First-principles data

formula; symmetry; case; theory; remark; calculated lowest direct bandgap [eV]; measured
LaLuO3; P3m1; -0.8% uniaxial strain along [0001]; PBE; -; 4.477; LaLuO3 (Pnma): optical gap = 5.6 eV (at an unstated temperature, on a single crystal)
10H-ZnS; -; started as P63mc; HSE06@PBE; -; 3.336; ZnS (zincblende, F-43m): band gap = 3.8 eV (direct)
Ti3SiO8; P2/m, monoclinic; -2.4% biaxial strain in the (001) plane; PBEsol; -; 1.601; -
ordered In0.4Al0.6P0.6As0.4; R3m, rhombohedral; +1.6% biaxial strain in the (0001) plane; RPBE; -; 1.172; -
zinc blende GaAs; F-43m, cubic; +1% biaxial strain in the (110) plane; GW (G0W0 from PBE); -; 0.789; unstrained GaAs (zincblende, F-43m): band gap = 1.4 eV
ordered Hf0.5Zr0.5O2; Cmmm, orthorhombic; -1% biaxial strain in the (001) plane; PBE0@PBE; -; 6.482; -
ordered Sn0.75Ge0.25O; Cm, monoclinic; -; rev-vdW-DF2; -; 1.601; -
alpha-quartz SiO2; -; -; HSE06@PBE; -; 7.987; SiO2 (P42/mnm): optical gap = 8.75 eV (single crystal, 290 K, optical absorption threshold)
Mo4SeTe7; P3m1; +0.5% biaxial strain in the (0001) plane; LDA (VWN); -; 0.614; -
ordered W0.5Mo0.5S2; P-6m2, hexagonal; +1% uniaxial strain along [0001]; HSE06@PBE; -; 2.044; unstrained W0.5Mo0.5S2 (alloy, P63/mmc): smallest direct gap = 1.86 eV (300 K, A exciton transition energy, exciton binding not added)
GeHf2N4; P21/m, monoclinic; -; PBE; -; 1.540; -
ordered Cd0.75Zn0.25Se0.5Te0.5; P3m1, trigonal; -; LDA; doubtful: the gap is so narrow that the bands may be crossed or inverted; 0.016; -
SnSi5C6; P3m1, trigonal; -2.4% biaxial strain in the (10-10) plane; GFN1-xTB (tight binding); -; 2.458; -
ZrSiO4; I41/amd; -; LDA; -; 4.803; -
ordered Cd0.5Zn0.5O; P3m1, trigonal; +1% biaxial strain in the (0001) plane; HSE06; -; 1.490; -
ordered Cd0.5Hg0.5Te; P3m1, trigonal; -; HSE06; -; 0.466; -
HfSnSiGeO8; Cm, monoclinic; -; HSE06+D3(BJ); -; 4.447; -
Pb2TiSnO6; Pmm2, orthorhombic; +3.38% shear strain between [100] and [001]; r2SCAN; -; 2.747; -
Sr2SnTiO6; P4/mmm, tetragonal; -; PW91; -; 2.370; -
TaSbO5; Pm, monoclinic; at 12 GPa; HSE06; -; 4.706; -
BiSbSe2Cl2; P21/m; -; HSE06; -; 2.193; -
Na3BaLuSe4; P-43m, cubic; +0.5% uniaxial strain along [001]; PBEsol; -; 2.439; -
ordered Cd0.5Hg0.5Se; P-4m2, tetragonal; +1% biaxial strain in the (001) plane; r2SCAN; doubtful: the gap is so narrow that the bands may be crossed or inverted; 0.089; -
LaGaO3; Imma; -; vdW-DF-cx; -; 3.467; LaGaO3 (Pnma): band gap = 4.4 eV
GaB3N2As2; Imm2, orthorhombic; -; LDA; -; 0.936; -
SnSSe; Cc, monoclinic; +1.6% uniaxial strain along [010]; GW (G0W0 from LDA); -; 2.486; -
ordered MoS0.5Se1.5; P3m1, trigonal; -1% biaxial strain in the (0001) plane; r2SCAN+D3(BJ); -; 1.330; -
KH2N; I-4, tetragonal; -; HSE06; -; 3.059; -
ordered WS1.25Se0.75; Pm, monoclinic; Pm order with 45% unlike pairs; r2SCAN0; -; 2.630; -
W4SSe7; P3m1; +2.4% biaxial strain in the (0001) plane; rev-vdW-DF2; -; 0.789; -
Tl3Al3P3SbAs2; P31m, trigonal; at 2 GPa; B3LYP; -; 1.193; -
Pb3Ti2ZrO9; P4/mmm, tetragonal; -; PBE0; doubtful: the step to a band edge, which was taken from another method's bands, may not hold here; 3.749; -